Computed values

YInN2 (space group R-3m), (11-20) surface, 5.2 Å film by DFT-PBE → average nearest-neighbour interatomic distance 2.247 Å, geometric slab thickness excluding atomic radii 3.363 Å, minimum atomic pair distance r_min 2.227 Å
Ga3PAsSb (11-20) (space group P3m1), 4.1 Å film by DFT-PBEsol → γ_surf 0.50 J m⁻²
SnSi2CGe2 (100) (space group Imm2), 5.6 Å film by r2SCAN+rVV10 → electronic DOS in a window of about ±0.2 eV centered on the Fermi energy 0.269 states/eV per atom
WMoS2Te2 (space group P3m1), neutral Mo-on-W antisite, 24-atom cell, from the pure elements by SevenNet-0+D3(BJ) (machine-learned potential) → formation enthalpy -0.27 eV
TaWS2Se2 (space group P3m1), neutral Se vacancy defect (next to 3 Ta), 24-atom cell, from the pure elements by TPSS (remark: doubtful: it includes the strain energy of another functional's geometry) → formation enthalpy 2.28 eV
CuAlTe2 (space group R-3m), neutral Al-on-Te antisite, 28-atom cell, from the pure elements by PET-OMat-S (machine-learned potential) → formation enthalpy 1.49 eV
SiGe (space group Cm), neutral interstitial Si, 36-atom cell, Ge-rich by PET-MAD-S 1.6 (machine-learned potential) → formation enthalpy 4.03 eV
VCrCl6, ultrathin sheet by DFT-r2SCAN (remark: doubtful: it includes the strain energy of another functional's geometry) → E_mix (reference: CrCl3 and VCl3 sheets of the same type) 15.67 meV/atom
HfMn3Fe3SiGe5 (space group P2) by PET-OMat-S (machine-learned potential) → Voigt–Reuss–Hill shear modulus 85.81 GPa, VRH Young's modulus 212.7 GPa, highest Γ-point phonon frequency of the simulation cell 346.6 1/cm, ΔE_mix vs. P2 HfMn3Fe3Ge6 and P2 HfMn3Fe3Si6 20.02 meV/atom, Poisson's ratio νH in the Hill approximation 0.240, aggregate compressional wave velocity VP 5.466 km s⁻¹
AlGa (space group P4/mmm) by DFT-r2SCAN → density ρ 4.869 g cm⁻³, average nearest-neighbour interatomic distance 2.829 Å, average nearest-neighbor distance around Al (CN = 12) 2.860 Å, average nearest-neighbor distance around Ga (CN = 12) 2.860 Å
strontianite (SrCO3) (space group Pnma), (001) face, 8.4 Å film by DFT-PBEsol → average nearest-neighbour interatomic distance 1.533 Å, geometric slab thickness excluding atomic radii 7.044 Å, minimum atomic pair distance r_min 1.282 Å
As (space group Cmce) by DFT-PBEsol → electronic DOS in a window of about ±0.2 eV centered on the Fermi energy 0.087 states/eV per atom
CuCr2S4 (space group Fd-3m) by DFT (LDA) → electronic DOS in a window of about ±0.4 eV centered on the Fermi energy 0.457 states/eV per atom, electron spin polarization in an energy window around EF 71.59 %, largest on-site spin moment 2.406 μB
Nb3AsP2 (space group Cm) by DFT-PBE → electronic DOS in a window of about ±0.4 eV centered on the Fermi energy 0.268 states/eV per atom
V3S4 (space group P63/m) by PW91 → electronic DOS in a window of about ±0.4 eV centered on the Fermi energy 0.575 states/eV per atom
CoNiCu, (100) slab, about 12 Å thick ({0001} on the underlying hexagonal axes), with Ru for the outermost Co by DFT-r2SCAN → net magnetization 0.63 μB per atom
In2GaScAl2N6 (space group Cm) by DFT-PBE → V/N 13.1 Å3/atom
zinc-blende SiC by DFT-PBE → V/N 10.5 Å3/atom [expt.: volume = 10.35 Å³/atom (diffraction)]
Ag (space group R-3m) by DFT-PBE → electronic DOS in a window of about ±0.2 eV centered on the Fermi energy 0.280 states/eV per atom, ⟨vF⟩ 13.33 10⁵ m/s
W3Mo2 (010) (space group Fmmm), 4.4 Å film by DFT (LDA) → electronic DOS in a window of about ±0.2 eV centered on the Fermi energy 1.036 states/eV per atom
CaC2-type LuC2 by DFT-PBEsol → electronic DOS in a window of about ±0.2 eV centered on the Fermi energy 0.230 states/eV per atom, ⟨vF⟩ 10.27 10⁵ m/s
SrGaAl2As (space group P3m1) by DFT-r2SCAN → cell length a 4.234 Å, lattice constant c 7.533 Å, density ρ 4.065 g cm⁻³, average nearest-neighbour interatomic distance 2.649 Å, minimum atomic pair distance r_min 2.471 Å
In5SiGa2Te2Se6 (space group P3m1), close pair by r2SCAN+D3(BJ) → total spin magnetic moment of the cell 0.039 μB, largest on-site spin moment 0.007 μB
PtPdSi2 (space group P21/m) by DFT-PBEsol → lowest q = 0 optical phonon frequency ν_opt (minus sign if imaginary) 65.73 1/cm
molybdenite (MoS2) (space group P63/mmc), neutral Mo vacancy defect, 24-atom cell by rVV10 (remark: doubtful: the moment doesn't fit the electron count, so bands are partly filled on this k-mesh) → total spin magnetic moment of the cell 1.861 μB, largest on-site spin moment 0.208 μB
NaCl-type TlI (001), 3.6 Å film by PET-OMat-S (machine-learned potential) → γ_surf 0.09 J m⁻²
YCN (010) (space group C2/m), 9.3 Å film by DFT-HSE06 → theoretical E_gap 1.12 eV
K2BrI (110) (space group P4/mmm), 14.8 Å film by WC → γ_surf 0.16 J m⁻²
B31 RhGe (100), 5.7 Å film by DFT-PBEsol (remark: doubtful: it includes the strain energy of another functional's geometry) → γ_surf 2.25 J m⁻²
HfSSe (space group P-3m1), ultrathin sheet, 3 layers by HSE03 (remark: doubtful) → ionization potential 6.06 eV
ZnInGaTe4 (space group I-4) by PET-OMAD-S (machine-learned potential) → bulk modulus B0 36 GPa
LuYNi2In (space group Amm2) by DFT-PBEsol → theoretical E_gap 0.00 eV